Simulation summary

* tetragonal Zr4In2N (No. 141): DFT (r2SCAN) theoretical band gap 0.00 eV
* cubic Ho3Ni6Ge2 (No. 229), compare: mixture: LDA against the same mixture formation energy with respect to competing phases (LDA) 4 meV/atom
* Cs4K3Ge13 (P3m1): DFT (r2SCAN) net spin moment 0.00 μB per atom
* cubic FeRh2Zn (110) (No. 225): DFT (r2SCAN) electron work function 4.70 eV
* Hf2In (P63/mmc): DFT (r2SCAN) B0 114 GPa
* orthorhombic AlPoAt (No. 62): hybrid DFT (HSE06) theoretical band gap 2.06 eV
* tetragonal Lu2UZrO8 (No. 82): hybrid DFT (HSE06) heat of formation -3.54 eV atom⁻¹
* rhombohedral barium orthotellurate (Ba3TeO6) (No. 148): r²SCAN+rVV10 B0 86 GPa
* chalcopyrite CaGeN2: an estimate of Ce³⁺'s light (PBEsol ΔSCF and a learned potential's force constants) estimated ΔE_Stokes(Ce³⁺) 0.18 eV, estimated bandwidth of each component of the Ce³⁺ emission doublet at 300 K 171 meV
* LaRhO3 (Pnma): DFT (r2SCAN) volume per atom 12.5 A^3/atom; vs experiment: volume = 12.43 Å³/atom (294 K, diffraction)
* tetragonal Zn2SeS (No. 115), phosphorus-for-sulfur substitution (P_S): r²SCAN, against HSE06's band edges depth ΔE of the deepest defect level from the closer of Ec and Ev 0.80 eV, acceptor transition level of the dopant relative to the valence-band maximum 0.80 eV
* orthorhombic cesium tribromogermanate (CsGeBr3) (No. 19): HSE06+D3 net spin moment 0.00 μB per atom
* rhombohedral Rb3K9SiTe3F10 (11-20) (No. 155): DFT (r2SCAN) ionisation potential from a semi-local functional 2.64 eV, CBM depth below vacuum (semi-local functional) -0.39 eV
* Hf3GaN (Cmcm), (010) surface: DFT (r2SCAN) electron work function 4.93 eV
* Zr3S4 (Cmmm): r²SCAN+rVV10 theoretical band gap 0.00 eV
* trigonal Ca4Ta2O9 (0001) (No. 165): DFT (r2SCAN) ionization potential 3.97 eV